Calculated properties

SrNiGeN (P4/nmm, tetragonal) by DFT-r2SCAN => N 2p electron count per atom (filled states) 4.5, E_F-referenced center of mass of the occupied N 2p partial DOS -2.61 eV
NaNb₂O₄(PO₄) (P2₁2₁2₁, orthorhombic) by DFT-r2SCAN => mean atomic volume 14 Å³ per atom; vs observed: NaNb2O4(PO4) (P21): volume = 13.29 Å³/atom (diffraction)
K₃Er₂YS₆ (C2/m, monoclinic) by r2SCAN+rVV10 (remark: 4f levels left out) => E above hull 0.0 meV/atom, ρ 4.05 g cm⁻³
InCrSe₃ (Pnma, orthorhombic) by r2SCAN+rVV10 => E above hull 31 meV/atom, crystal binding energy relative to isolated atoms 3.62 eV atom⁻¹, ρ 5.17 g cm⁻³
Sr5Ga2Bi (I4/mcm) by DFT-r2SCAN => plasma energy ħω_p 1.67 eV, RMS Fermi velocity 3.20 ×10⁵ m/s, ρ_0λ product 61.9 ×10⁻¹⁶ Ω m², lowest free-carrier plasma energy 1.44 eV, maximum plasma frequency 1.77 eV, product of bulk resistivity and mean free path (ρ_0λ) along the optimal axis 53.4 ×10⁻¹⁶ Ω m²
LaNi2Ga5 (Immm) by DFT-r2SCAN => electric field gradient V_zz at La 9.74 ×10²¹ V/m², EFG asymmetry (La) 0.19, absolute value of eQV_zz/h at the lanthanum nucleus 48.5 MHz, highest zero-field quadrupole resonance frequency of the La nuclei 10.4 MHz, electric field gradient V_zz at Ni -0.80 ×10²¹ V/m², EFG asymmetry (Ni) 0.47
CsBa₂Fe₂F₁₁ (I4/mmm, tetragonal) by r2SCAN+U => average partial charge on cesium by Bader partitioning 0.95 e, average partial charge on barium by Bader partitioning 1.75 e, average partial charge on iron by Bader partitioning 2.12 e, average partial charge on fluorine by Bader partitioning -0.79 e
LaRh₂B₂C (I4/mmm, tetragonal) by DFT-r2SCAN => shear modulus μ 62.1 GPa, modulus of elasticity 169 GPa, ν 0.36, ρ 8.08 g cm⁻³, B 198 GPa, A_U 1.4